Simulation summary

r2SCAN+D4 run on GeSeS in P21/c finished: total magnetic moment per atom = 0.0 Bohr magnetons per atom
r2SCAN run on Bi2MgTiO6(02-21) slab in R3 (remark: perhaps lowered by a distortion) finished: E_surf = 0.9 J/m^2
r2SCAN run on SrSnO3 in P63/mmc (remark: without LO-TO splitting) finished: highest-frequency Γ mode without LO–TO splitting = 772 cm-1
r2SCAN run on LiSrP in P6_3/mmc finished: ε_elec from r2SCAN = 6.96
r2SCAN run on CrNi4 in I4/m finished: cell volume per atom = 11 Å³ per atom
r2SCAN+rVV10 run on zinc-blende CdSe in F-43m finished: ΔHf = -0.7 eV/atom [measured: CdSe (P63mc): formation enthalpy -144.8 kJ/mol]
r2SCAN run on HoNiHg in P-62m finished: ΔHf = -0.4 eV/atom
r2SCAN+U+rVV10 run on TiVO3 in R3c finished: total magnetic moment per atom = 0.0 Bohr magnetons per atom
r2SCAN run on GdCo2Ni2B(011) slab in Cmmm finished: work function = 4.1 eV
r2SCAN+U run on CaFe2Si4O12 in C2 finished: max. atomic moment = 4.06 μ_B, saturation magnetisation μ_0M_s = 0.00 T, energy of the lowest non-ferromagnetic order relative to the ferromagnetic state = -8 meV per magnetic atom
RPBE against the same mixture relaxed again run on Cu3Nb2O8 in P-1, compare: mixture finished: RPBE energy relative to the mixture of competing phases = 41 meV per atom
r2SCAN+rVV10 run on BeSnAsP in Cc finished: ΔHf = -0.3 eV/atom
r2SCAN run on CeTiGe in I4/mmm, (001) surface finished: r2SCAN-calculated energy of nondissociative adsorption of H2 = -0.51 eV
G0W0 from r2SCAN run on defect chalcopyrite CdAl2S4 in I-4, start: r²SCAN finished: smallest vertical quasi-particle gap at the G₀W₀ level with an r²SCAN reference = 4.64 eV, smallest vertical gap minus band gap by single-shot GW on r2SCAN orbitals = 0.04 eV [measured: band gap 4.2 eV (tetragonal, approximate)]
r2SCAN run on Fe4Al3Si in C2/m finished: mass density = 5.92 g cm⁻³, energy relative to competing phases = 53 meV per atom, E_coh = 4.47 eV/atom, density of states at the Fermi level = 0.29 per eV per atom
the study of adsorption in HSE06+D4 (starting from r2SCAN's structures) run on Ag6TcF12(0001) slab in R-3 finished: CO adsorption energy (HSE06+D4) = -0.65 eV
the study of doping limits (r2SCAN+rVV10, against HSE06's band edges) run on ordered Cd0.75Zn0.25Se in P-43m finished: n-type Fermi-level pinning position below the conduction band edge = -0.69 eV, p-type pinning energy relative to the VBM = -0.19 eV, lower of the two doping limits, each measured into the gap from its band edge = -0.69 eV
HSE06, on the structure from r2SCAN+U run on MgMnO3 in R-3 finished: optical dielectric constant = 4.97
r2SCAN run on LuThRh8B8 in P-4m2 finished: mass density = 10.33 g cm⁻³, energy relative to competing phases = 39 meV per atom, E_coh = 6.36 eV/atom, density of states at the Fermi level = 0.39 per eV per atom
HSE06 with spin-orbit coupling where it matters, averaged at 300 K, over all directions run on chalcopyrite CuGaTe2 finished: average hole effective mass (HSE06) = 0.39 m₀ [measured: CuGaTe2 (I-42d): hole mass 0.65 m_e (powder, doped, 300 K, density-of-states mass from measured Seebeck and Hall data)]
r2SCAN, for its lowest face run on Hf5Al2C3 in R-3m finished: surface energy = 2.02 J/m^2, Φ = 3.79 eV
r2SCAN+rVV10 run on La6Ge2SbTe3(11-2) slab in C2/m finished: work function = 3.3 eV
r2SCAN run on Zr3Zn3N in Fd-3m, interstitial fluorine atom (F(i)) finished: binding energy of a single interstitial F atom = 3.71 eV, volume change on inserting one F atom = 1.0 Å^3, net spin moment change of the simulation cell after inserting one fluorine atom = 0.00 μ_B
HSE06 run on BaWO4-II finished: calculated energy band gap = 5.3 eV